Calculated properties

At the PBE+U level, Fe<sub>2</sub>GeO<sub>4</sub> (space group Fd-3m, cubic) (remark: in its own antiferromagnetic order) shows a magnetic moment of 0.00 Bohr magnetons per atom.
At the DFT (PBEsol) level, Na3VB6O13 (space group P212121) shows a theoretical smallest valence-to-conduction band separation at the same k-point of 3.50 eV.
At the B3LYP level, SrHI<sub>3</sub>O<sub>9</sub> (space group P2<sub>1</sub>/c, monoclinic) (r²SCAN-relaxed geometry) shows a theoretical energy band gap of 4.95 eV.
According to r2SCAN+D3, AlI3 (space group P21/c) has an a of 9.632 angstrom, a cell parameter along the b axis of 6.107 angstrom, a c of 11.977 angstrom and a β of 107.98 deg.
According to r2SCAN meta-GGA, rhombohedral AgTaO<sub>3</sub> (space group R3c, rhombohedral) has a formation enthalpy of -2.23 eV per atom.
According to r2SCAN+D3, jacobsite (MnFe<sub>2</sub>O<sub>4</sub>) (remark: D3 may have made this false) has a formation enthalpy of -1.81 eV per atom. In experiments on MnFe2O4 (Fd-3m), the formation enthalpy is -1229 kJ/mol, or -1.8194 eV/atom (298 K).
At the r2SCAN0 level, Cr<sub>2</sub>O<sub>3</sub> (space group R-3c, rhombohedral) (based on the r²SCAN + U crystal structure) shows a theoretical smallest valence-to-conduction band separation at the same k-point of 6.10 eV. When Cr2O3 (corundum, R-3c) is measured, the smallest direct gap is 3.2 eV (film, 300 K, UV-Vis-IR absorption).
According to DD-r2SCANH with spin-orbit coupling, cesium silver indium chloride double perovskite (after r2SCAN+rVV10 structural relaxation) has a theoretical smallest valence-to-conduction band separation at the same k-point of 3.79 eV.